First-principles data

Compound	Symmetry	Functional	Volume [Å3/atom]	measured
orthorhombic As2Be2O7	Cmmm, #65	DFT-PBEsol	9.5	-
orthorhombic Ga3PtZr4	Amm2, #38	DFT-r2SCAN	19.2	-
orthorhombic AsSb	Pnma, #62	r2SCAN+rVV10	27.3	AsSb (R-3m): volume = 25.35 Å³/atom (diffraction)
cubic CsFeO2	-	DFT-HSE06	19.4	-
monoclinic Ga2MoO5	C2/c, #15	DFT-r2SCAN	10.2	-
WBi3	P2/m	r2SCAN+rVV10	29.6	-
Li2BaI4	I422	DFT-r2SCAN	37.5	-
triclinic Ga2NbO5	P-1, #2	DFT-r2SCAN	12.3	-
triclinic F4Fe3GaO4	P1, #1	r2SCAN+U	10.8	-
tetragonal B2FeNb2	P4/mbm, #127	DFT-r2SCAN	11.4	-
trigonal As2CdCuY	P3m1, #156	r2SCAN+U	21.7	-
TbMnO3	Pnma	DFT-r2SCAN	11.3	volume = 11.43 Å³/atom (diffraction)